Computed values

At the GGA-PBE level, Li2HfWO6 (space group C2, No. 5) (+0.8% uniaxial strain along [001]) shows an a-axis length of 5.122 Å, a lattice parameter b of 9.789 Å, a lattice constant c of 5.171 Å, a density of 6.168 g/cm^3, a ⟨dNN⟩ of 1.980 Å and a minimum first-shell distance around O of 1.919 Å.
At the GGA-PBEsol level, La2Mg3Cd5 (space group Amm2, No. 38) shows a density of states within about 0.2 eV of the Fermi energy of 0.687 states/eV per atom.
Experimentally, unstrained WO3 (P21/c) has an electron mass of 0.9 m_e (298 K, approximate value). At the GGA-PBE level, ReO3-type tungstic oxide (-1% biaxial strain in the (001) plane) (remark: doubtful) shows an electron effective mass m* of 0.24 m0.
According to GGA-PBEsol, ScAlN2 (space group P-4m2, No. 115) has a Debye temperature ΘD from the average sound velocity of 601.2 K.
At the GGA-PBEsol level, CdHgSe2 (space group P3m1, No. 156) shows an average volume per atom of 29 Å^3/atom.
At the PBEsol+U level, ZrSi2O6 (space group C222, No. 21) (at 3 GPa) shows an average volume per atom of 17 Å^3/atom.
At the GGA-PBE level, B3As3N8 (space group Pm, No. 6) (on the lattice of B3V3N8) shows a ⟨dNN⟩ of 1.649 Å and an average of the 4 shortest interatomic distances from the As site of 1.814 Å.
At the PW91 level, CoNiSi4 (space group P4/mmm) shows a density of states within about 0.2 eV of the Fermi energy of 0.200 states/eV per atom.
At the GFN1-xTB (tight binding) level, SnSi2Ge3 (space group P3m1) (+1% uniaxial strain along [0001]) shows an E(ε) − E(0) of 0.828 meV atom⁻¹ and an axial stress under uniaxial loading (tensile positive) of 1.072 GPa.
When unstrained VN (Fm-3m) is measured, the volume is 8.77 Å³/atom (diffraction). At the DFT-LDA level, WC-type vanadium mononitride (space group P-6m2, No. 187) (+2% uniaxial strain along [1-100]) shows an average volume per atom of 8 Å^3/atom.
According to GGA-PBE, HfZrSi2O8 (space group I-4m2) (+0.5% biaxial strain in the (110) plane) has an a-axis length of 6.646 Å, a lattice constant c of 6.048 Å, a density of 5.643 g/cm^3, a ⟨dNN⟩ of 1.725 Å, a minimum first-shell distance around Hf of 2.134 Å and a largest Hf–ligand distance in the first coordination shell of 2.278 Å.
According to DFT-LDA, NbNiSi (space group F-43m, No. 216) has an average volume per atom of 14 Å^3/atom.
In experiments on unstrained PbTiO3 (tetragonal perovskite, P4mm), the highest zone-centre phonon is 626.8 cm⁻¹ (ceramic, 300 K, unpolarised Raman). At the GGA-PBEsol level, tetragonal lead titanium oxide (+1% biaxial strain in the (110) plane) (remark: without LO-TO splitting) shows a highest phonon wavenumber at q = 0 (without LO–TO splitting) of 666 cm⁻¹.
According to PET-OMat-S (machine-learned potential), K2NiF4-type Sr2ZrO4 (-1.5% biaxial strain in the (001) plane) has an E(ε) − E(0) of 5.652 meV atom⁻¹ and a mean in-plane stress (negative in compression) of -3.940 GPa.
According to GGA-PBE, WTiO4 (space group P21/c, No. 14) (-2% uniaxial strain along [100]) has a density of states within about 0.4 eV of the Fermi energy of 0.557 states/eV per atom, an E(ε) − E(0) of 3.326 meV atom⁻¹ and an axial stress under uniaxial loading (tensile positive) of -4.029 GPa.
At the r²SCAN level, Pb4Zr2Sb2O13 (space group Imm2) (-2.4% uniaxial strain along [100]) (remark: doubtful) shows a mh* (harmonic average over directions) of 0.962 m0.
Experimentally, unstrained SrTiO3 (cubic perovskite, Pm-3m) has a highest zone-centre phonon of 546 cm⁻¹ (earlier experimental reports). According to DFT-LDA, cubic strontium titanium oxide (+2% biaxial strain in the (001) plane) (remark: without LO-TO splitting) has a highest phonon wavenumber at q = 0 (without LO–TO splitting) of 562 cm⁻¹.
At the GW (G0W0 from PBE) level, NaMgHBr2 (space group Pmmm, No. 47) (at 1 GPa) shows a calculated minimum vertical band gap of 6.090 eV.
In the lab, FeSe2 (Pnnm) shows a volume of 16.61 Å³/atom (diffraction). According to AM05, marcasite-type FeSe2 (space group Pnnm) (remark: doubtful) has an average volume per atom of 16 Å^3/atom.
At the r²SCAN level, Mo3ReS8 (space group Pmm2, No. 25) (-3% biaxial strain in the (010) plane) shows a density of states within about 0.4 eV of the Fermi energy of 0.210 states/eV per atom.
Experiment gives unstrained FeCl2 (hexagonal, R-3m) an ordered moment of 4.4 μB (for Fe, neutron diffraction). According to DFT-LDA, CdI2-type iron(II) chloride (-2% biaxial strain in the (0001) plane) has a density of states within about 0.2 eV of the Fermi energy of 0.753 states/eV per atom, an average Fermi velocity of 1.553 10⁵ m/s, a degree of spin polarisation around EF of -100 % and a maximum site-projected spin moment of 3.465 Bohr magnetons.
At the GW (G0W0 from PBE) level, B3As2Sb (space group P3m1) shows a calculated E_gap of 1.1 eV.
At the PBE+D3(BJ) level, Bi2SeTe2 (space group R3m) shows an average volume per atom of 32 Å^3/atom.
According to PBE+D3(BJ), ScB5N6 (space group Amm2, No. 38) has an average volume per atom of 10 Å^3/atom.
At the PET-OMAD-S (machine-learned potential) level, HfZr2CN2 (space group C2/c, No. 15) shows a formation energy from the elements of -1.7 eV atom⁻¹.
At the SevenNet-l3i5 (machine-learned potential) level, InGa6N2Sb5 (space group R3m, No. 160) shows a minimum optical phonon frequency ω_min at the Γ point (imaginary modes negative) of -172.8 cm⁻¹.
At the rev-vdW-DF2 level, Pb2Sc2Se5 (space group P3m1, No. 156) (P3m1 order with 43% unlike pairs) shows an energy per atom referenced to the P-3m1-ordered phase with 29% unlike pairs of 27.81 meV atom⁻¹.
According to PBE+U, GdIr9Ge2 (space group I41/amd, No. 141) has an average volume per atom of 16 Å^3/atom.
At the RPBE+D3 level, a two-dimensional structure of Bi2Se2Te (-1.6% biaxial strain in its plane) shows a calculated E_gap of 1.3 eV.
According to SevenNet-0 (machine-learned potential), GaBP2 (space group P-4m2, No. 115) has a formation energy from the elements of -0.3 eV atom⁻¹.
At the HSE06@PBE level, calomel (dimercury dichloride) (-1% biaxial strain in the (100) plane) shows a calculated minimum vertical band gap of 3.970 eV.
According to rev-vdW-DF2, PbBrI (space group R3m) (+2.4% biaxial strain in the (0001) plane, other dimensions held) has a ⟨dNN⟩ of 3.148 Å, a minimum first-shell distance around Br of 3.091 Å and a largest Br–ligand distance in the first coordination shell of 3.091 Å.